Calculations on CaRu2Sb2 (I4/mmm) with MS-PBEl yield a formation energy of -0.41 eV per atom. With GGA-PBEsol, we obtain for ErFe₂Si₂ (I4/mmm) (-1% biaxial strain parallel to (001)) (remark: doubtful) a lattice constant c of 9.610 Å and a strain normal to the (001) plane of 0.493 %. In experiments on unstrained ErFe2Si2 (I4/mmm), a = 3.882, c = 9.876 Å (293 K, powder diffraction).